CmCl3 (space group P63/m) by r²SCAN+SOC -> net moment 1.71 μB per atom
Rh2CoAl3 (space group P4/mmm) by LDA -> net moment 0.00 μB per atom
Fe2Pd3Ni, (100) film, about 12 Å thick ({112} on the underlying tetragonal axes), with Mn for the outermost Fe by r²SCAN -> net moment 1.51 μB per atom
NiTaO4 (space group I41md) by HSE06 -> net moment 0.17 μB per atom
FeNi5Ga2 (space group I4/mmm), (100) facet, t_film = 7.3 Å by HSE06 -> net moment 0.73 μB per atom
CuMnNiGeO6 (space group R3) by AM05 (remark: not the ground state) -> net moment 0.40 μB per atom
Co2Cu5 (space group I4/mmm), (110) facet, t_film = 8.8 Å by vdW-DF-cx -> net moment 0.47 μB per atom
MgSc2MnO6 (space group R-3), (11-20) facet, t_film = 7.9 Å by HSE06 -> net moment 0.30 μB per atom
FePdNi3 (space group P-1), (001) surface, 10.7 Å film by HSE12s -> net moment 1.31 μB per atom
EuCu2Ga2 (space group P4/nmm) by PBEsol -> net moment 1.38 μB per atom
thulium (Tm), slab cut parallel to the (001) plane, ca. 8 Å thick, outermost thulium exchanged for yttrium by PBEsol (remark: doubtful) -> net moment 0.04 μB per atom
MnFeAl2 (space group I-4m2) by r²SCAN -> net moment 1.29 μB per atom [observed: MnFeAl2 (alloy, Pm-3m): saturation moment per atom 0.44 μB (2 K, SQUID)]
TiCo2Al, slab cut parallel to the (100) plane, about 9 Å thick, orientation given in the ordered crystal's axes, with gallium in place of the outermost aluminum by PBEsol (remark: doubtful: the cells may be in different spin or electronic states, so their differences needn't come from the stated change) -> net moment 0.13 μB per atom
VRu, slab cut parallel to the (110) plane, ca. 8 Å thick, outermost ruthenium exchanged for copper by LDA -> net moment 0.53 μB per atom
MoCoGa (space group I4mm), (110) facet, t_film = 13.7 Å by PBEsol -> net moment 0.00 μB per atom
TiCo5Al4 (space group P4/mmm), (101) facet, t_film = 5.6 Å by PBEsol -> net moment 0.24 μB per atom
LaTiGe (space group P4/nmm), (100) surface, 8.2 Å film by PBEsol -> net moment 0.21 μB per atom
CrRh5 (space group Cmmm), (010) surface, 16.8 Å film by r²SCAN -> net moment 0.18 μB per atom
CrMoAs2 (space group Pmc21), (110) facet, t_film = 14.5 Å by SCAN+rVV10 (remark: doubtful) -> net moment 0.49 μB per atom
Fe2Ir3Zn (space group P4/mmm) by HSE06 -> net moment 1.44 μB per atom
FeRuPd2Ni4B4 (space group Amm2) by PBEsol -> net moment 0.12 μB per atom
CoPd3 (space group R-3m), (11-20) surface, 8.1 Å film by MS-B86bl -> net moment 0.78 μB per atom
Ba2TbNbO6 (space group I4/m), (100) facet, t_film = 5.9 Å by HSE06 -> net moment 0.60 μB per atom
Rh4Ni3Ge (space group I4/mmm), (100) facet, t_film = 7.6 Å by r²SCAN -> net moment 0.65 μB per atom